DFT results

Ba2TbNbO6 in I4/m by revPBE → V/N 15.8 Å^3/atom [lab value: volume 15.19 Å³/atom (diffraction)]
hcp Dy in P63/mmc by vdW-DF3-opt2 → V/N 30.3 Å^3/atom [lab value: volume 31.52 Å³/atom (diffraction)]